Simulation summary

Compound & Symmetry & System & Method & Computed band gap [eV] & measured \\
\hline
Hf3Ta2InGaSi & P21/m & - & HSE & 0.00 & - \\
μ-W6Fe7 & - & - & r2SCAN+rVV10 & 0.00 & - \\
CuOsO3 & R-3c & - & HSE & 0.89 & - \\
Au2Ge & Imma & no spin & r²SCAN & 0.00 & - \\
V3Tc3MnRu & P4mm & - & r2SCAN+rVV10 & 0.00 & - \\
Bi2UO6 (bismuth uranate) & Pca2_1 & - & HSE & 3.44 & - \\
Fe2HfSe4 & P2/m & - & r2SCAN+rVV10 & 0.21 & - \\
Cs6WAs4 & P-43m & - & HSE & 0.46 & - \\
FeCuAlGe & F-43m & - & GGA-PBEsol & 0.00 & - \\
Ca3(BO3)2 & R-3c & - & DD-r2SCANH & 8.60 & - \\
TiP2TeSe5 & Cc & - & r2SCANh & 1.77 & - \\
TlGaO3 & R-3 & - & HSE & 1.66 & - \\
CrSe (chromium(II) selenide) & I4/mmm & - & HSE & 0.94 & - \\
NaCoH4 & P4/mmm & - & r²SCAN & 0.00 & - \\
Ca5Bi6NiO12Cl6 & Amm2 & - & HSE & 3.75 & - \\
TiTaN3 & Ibca & - & r²SCAN & 0.74 & - \\
Ag2CuAsS4 & I-42m & - & HSE & 1.02 & - \\
Ti2O3 & Im-3m & - & HSE & 0.00 & Ti2O3 (corundum): band gap 0.1 eV (approximate, low-temperature semiconducting phase) \\
ZnAl2Se4 (zinc aluminum selenide) & Fd-3m & - & HSE & 2.50 & ZnAl2Se4 (I-4): band gap 3.52 eV (at 13 K, by optical spectroscopy, on a single crystal) \\
CoAlB3O7(OH) & Fmm2 & - & HSE & 3.61 & - \\
Y4MnFe2AlO12 & P2_1/c & - & HSE & 2.79 & - \\
Sr2ScO3Cl & C2/m & - & HSE & 5.38 & - \\
CrSCl (chromium sulfide chloride) & I4_1/a & - & HSE & 1.86 & - \\
HfMo2Mn & R-3m & - & r²SCAN & 0.00 & - \\